According to r²SCAN, CaPd2Zn2 in I4/mmm has a ρ_calc of 6.822 g/cm3, an average nearest-neighbor distance of 2.654 Å, an a of 4.092 Å, a c of 11.16 Å and a ⟨dNN⟩ (Pd site, 5-fold coordination) of 2.544 Å. According to r²SCAN, Mg2ZnO3 in Cmc2_1 has a ρ_calc of 3.800 g/cm3, an average nearest-neighbor distance of 1.965 Å, an a of 9.781 Å, a lattice constant b of 5.644 Å, a c of 5.129 Å and a mean Zn–neighbor distance (4 nearest neighbors) of 1.986 Å. At the r²SCAN level, Rb2PbSb2 in Ibam shows a ρ_calc of 4.550 g/cm3, an average nearest-neighbor distance of 3.268 Å, an a of 7.852 Å, a lattice constant b of 15.07 Å, a c of 7.671 Å and a ⟨dNN⟩ (Rb site, 8-fold coordination) of 3.911 Å. According to r²SCAN+rVV10, Sn6SiS8 in F-43m has a ρ_calc of 3.595 g/cm3, an average nearest-neighbor distance of 2.417 Å, an a of 12.26 Å and an average S nearest-neighbor distance of 2.338 Å. According to r²SCAN, MgCdZn4S6 in P3m1 has a ρ_calc of 3.891 g/cm3, an average nearest-neighbor distance of 2.358 Å, an a of 3.889 Å, a c of 19.25 Å and a ⟨dNN⟩ (S site, 4-fold coordination) of 2.391 Å. In experiments on YCo (Cmcm), a = 4.106, b = 10.358, c = 3.906 Å (single-crystal and powder diffraction, on the paper's own axes). According to r²SCAN, CrB-type YCo in Cmcm has a ρ_calc of 6.106 g/cm3, an average nearest-neighbor distance of 2.529 Å, an a of 4.127 Å, a lattice constant b of 10.09 Å, a c of 3.862 Å and a ⟨dNN⟩ (Co site, 9-fold coordination) of 2.788 Å. Experimentally, NiSi (B31 (MnP type), Pnma) has a density of 5.86 g/cm³. According to r²SCAN, NiSi in C2/m has a ρ_calc of 5.821 g/cm3, an average nearest-neighbor distance of 2.270 Å, an a of 6.326 Å, a lattice constant b of 3.868 Å, a c of 4.501 Å and an interaxial angle β in the conventional cell of 115.9 °. At the HSE06 level, Sr2PtO4 in Cmmm shows a ρ_calc of 6.154 g/cm3, an average nearest-neighbor distance of 2.184 Å, an a of 7.366 Å, a lattice constant b of 9.625 Å, a c of 3.306 Å and a ⟨dNN⟩ (Sr site, 6-fold coordination) of 2.491 Å. According to r²SCAN, Rb3ClIBr in Imm2 has a ρ_calc of 3.226 g/cm3, an average nearest-neighbor distance of 3.394 Å, a mean Br–neighbor distance (6 nearest neighbors) of 3.492 Å and a mean I–neighbor distance (6 nearest neighbors) of 3.603 Å. At the r²SCAN level, Zr4In2CO in P-3m1 shows a ρ_calc of 7.231 g/cm3, an average nearest-neighbor distance of 2.498 Å, an a of 3.323 Å, a c of 14.95 Å and a ⟨dNN⟩ (Zr site, 3-fold coordination) of 2.298 Å. According to r²SCAN, ordered In0.25Al0.75P in R3m has a ρ_calc of 3.047 g/cm3, an average nearest-neighbor distance of 2.386 Å, an a of 3.946 Å, a c of 38.75 Å and a ⟨dNN⟩ (P site, 4-fold coordination) of 2.420 Å. According to r²SCAN, AgZnIn in F-43m has a ρ_calc of 7.588 g/cm3, an average nearest-neighbor distance of 2.736 Å, an a of 6.318 Å and a ⟨dNN⟩ (Ag site, 8-fold coordination) of 2.736 Å. According to HSE06, ordered In0.6Al0.4N in I-4m2 has a ρ_calc of 5.879 g/cm3, an average nearest-neighbor distance of 2.032 Å, an a of 3.347 Å, a c of 23.62 Å and a ⟨dNN⟩ (N site, 4-fold coordination) of 2.054 Å. Measurements on SnO2 (cassiterite, P42/mnm) find a density of 6.9 g/cm³ (average for mineral). According to r²SCAN, SnO2 in C2/m has a ρ_calc of 5.949 g/cm3, an average nearest-neighbor distance of 1.988 Å, an a of 13.01 Å, a lattice constant b of 3.971 Å, a c of 6.812 Å and an interaxial angle β in the conventional cell of 107.1 °. At the HSE06 level, HgAl2Se2 in R-3m shows a ρ_calc of 4.589 g/cm3, an average nearest-neighbor distance of 2.709 Å, an a of 3.752 Å, a c of 36.73 Å and a ⟨dNN⟩ (Al site, 4-fold coordination) of 2.478 Å. At the r²SCAN level, Y2CuAgC in P4/mmm shows a ρ_calc of 6.358 g/cm3, an average nearest-neighbor distance of 2.385 Å, an a of 4.972 Å, a c of 3.817 Å and a ⟨dNN⟩ (Cu site, 2-fold coordination) of 1.909 Å. According to r²SCAN, Rh2CuSn in I4/mmm has a ρ_calc of 11.06 g/cm3, an average nearest-neighbor distance of 2.665 Å and a mean Sn–neighbor distance (8 nearest neighbors) of 2.665 Å. According to r²SCAN, ordered Mo0.5W0.5Au5 in C2/m has a ρ_calc of 17.80 g/cm3, an average nearest-neighbor distance of 2.811 Å, an a of 8.661 Å, a lattice constant b of 8.140 Å, a c of 6.333 Å and an interaxial angle β in the conventional cell of 109.9 °. According to r²SCAN, NiIn4 in Pm-3m has a ρ_calc of 7.059 g/cm3, an average nearest-neighbor distance of 2.684 Å, an a of 4.958 Å and a ⟨dNN⟩ (Ni site, 6-fold coordination) of 2.479 Å. At the r²SCAN level, Ag3TeO4F in P-43m shows a ρ_calc of 6.268 g/cm3, an average nearest-neighbor distance of 2.118 Å, an a of 5.211 Å and a ⟨dNN⟩ (Te site, 4-fold coordination) of 1.833 Å. At the PBEsol level, Pb3HgSn2S6 in C2/m shows a ρ_calc of 7.043 g/cm3, an average nearest-neighbor distance of 2.691 Å, an a of 17.77 Å, a lattice constant b of 4.160 Å, a c of 8.301 Å and an interaxial angle β in the conventional cell of 105.9 °. At the HSE06 level, SrPbTi2SnO8 in Cm shows a ρ_calc of 5.764 g/cm3, an average nearest-neighbor distance of 2.024 Å, an a of 12.08 Å, a lattice constant b of 6.090 Å, a c of 5.332 Å and an interaxial angle β in the conventional cell of 110.6 °. At the r²SCAN level, SrMgZn2 in R-3m shows a ρ_calc of 3.971 g/cm3, an average nearest-neighbor distance of 2.831 Å, an a of 4.598 Å, a c of 16.63 Å and a ⟨dNN⟩ (Zn site, 7-fold coordination) of 2.824 Å. According to r²SCAN, CsZn4Bi3 in P4/mmm has a ρ_calc of 7.091 g/cm3, an average nearest-neighbor distance of 2.939 Å, an a of 4.559 Å, a c of 11.51 Å and a ⟨dNN⟩ (Zn site, 9-fold coordination) of 3.084 Å.